First-principles data

Compound  Space group  System  Theory  Remark  Result  measured
NiAl  -  (110) film, about 12 Å thick, with Pt for the outermost Al  PBEsol  -  work function φ 5.3 eV  -
2H-tin(IV) sulfide  P-3m1, No. 164  2D slab, 1 ML  r2SCAN+rVV10  -  E_vac − E_VBM 7.1 eV  SnS2 (P-3m1): ionisation energy 6.44 eV (single crystal, 300 K, slight surface contamination, possible band bending, XPS)
tetragonal InAl2PAs2  I-4m2, No. 119  (100) slab, thickness t = 8.1 Å  PBEsol  -  avg. NN distance rNN 2.431 Å; separation of the film's two opposite outermost atomic planes 6.718 Å; closest atom–atom distance 2.342 Å  -
trigonal GaAlPAs  P3m1, No. 156  (11-20) slab, thickness t = 9.8 Å  r2SCAN  -  E_surf 0.8 J m⁻²  -
tetragonal diiron boride  I4/mcm, No. 140  -  PBEsol  -  net spin moment 1.1 μ_B/atom  saturation moment per atom 1.27 μB (0 K, absolute saturation)
GeSi3O8  P-4  neutral Si vacancy (site 1 of 2), 24-atom cell, from the pure elements  MACE-MPA-0 (machine-learned potential)  -  formation energy E_f 15.7 eV  -
Ge3C  P63mc  (11-20) surface, 9.1 Å film  PBEsol  -  EA 4.1 eV  -
orthorhombic AuAg9Bi2  Cmmm, No. 65  -  r2SCAN  -  crystallographic density Dx 11.30 g/cm^3; avg. NN distance rNN 2.920 Å; a-axis lattice constant 6.023 Å; unit cell dimension b 18.12 Å; lattice parameter c 4.269 Å; average distance d_avg from Bi to the 12 nearest atoms 3.055 Å  -
HfSSe  C2/m  -  PET-OMat-S+D3(BJ) (machine-learned potential)  -  V/N 23 Å^3/atom  -
rhombohedral W4SeS7  R3m, No. 160  2D slab, 1 ML  rev-vdW-DF2  doubtful: it includes the strain energy of another functional's geometry  E_f -0.9 eV atom⁻¹  -
trigonal TaNbN  P31m, No. 157  neutral N vacancy (V_N) (site 1 of 2), 27-site supercell  PBE  -  avg. 1NN radial relaxation around the defect (+ outward, − inward) 0.007 Å; largest displacement of a host atom 0.021 Å  -
rhombohedral MgZnO2  R-3m, No. 166  (11-20) slab, thickness t = 7.6 Å  HSE06  -  calculated direct band gap 2.299 eV  MgZnO2 (alloy, P63mc): band gap 4.5 eV (film)
tetragonal SiGe2C5  I-42m, No. 121  -  PBEsol  -  E_f 0.4 eV atom⁻¹  -
CaHF  F-43m  (110) surface, 5.7 Å film  PBE+D3(BJ)  -  calculated direct band gap 4.403 eV  -
cubic ZrPtGe  F-43m, No. 216  (110) slab, thickness t = 4.3 Å  HSE06  doubtful: the step to a band edge, which was taken from another method's bands, may not hold here  calculated VBM–CBM gap 0.6 eV  -
Zr2CSn MAX phase  P6_3/mmc, No. 194  -  r2SCAN  -  near-Fermi-level density of states (DOS, window half-width ≈ 0.4 eV) 0.336 states/eV per atom  -
monoclinic Al3InGaAs5  Pm, No. 6  -  r2SCAN  -  V/N 24 Å^3/atom  -
gamma-TaNO  -  (110) slab, thickness t = 7.4 Å  LDA  -  EA 4.3 eV  -
rhombohedral In5As3Sb2  R3m, No. 160  Pb substituting for In (Pb_In) (site 5 of 5), 6.67% Pb doping  PBEsol  -  a-axis lattice constant 4.465 Å; lattice parameter c 54.22 Å; ⟨dNN⟩ (dopant site, 4-fold coordination) 2.798 Å; ΔV/V (per-atom volumes) 1.342 %  -
monoclinic HfZr3Ge2Si6  C2, No. 5  -  PET-OMat-S (machine-learned potential)  -  E_f -0.5 eV atom⁻¹  -
orthorhombic WMoSi4  Cmmm, No. 65  (010) slab, thickness t = 3.9 Å  PBEsol  -  avg. NN distance rNN 2.493 Å; separation of the film's two opposite outermost atomic planes 2.454 Å; closest atom–atom distance 2.453 Å  -
rhombohedral LuRuS2  R-3m, No. 166  (11-20) slab, thickness t = 5.8 Å  PBE  -  E_surf 0.9 J m⁻²  -
6H-ZnS  P63mc  (10-10) surface, 4.4 Å film  HSE06@PBE  -  calculated direct band gap 1.797 eV  bulk ZnS (6H, P63mc): band gap 3.84 eV
cubic PbF2 (lead(II) fluoride)  Fm-3m, No. 225  -  HSE06@PBE  -  calculated VBM–CBM gap 5.7 eV  band gap 5.0 eV (CaF2 type, approximate)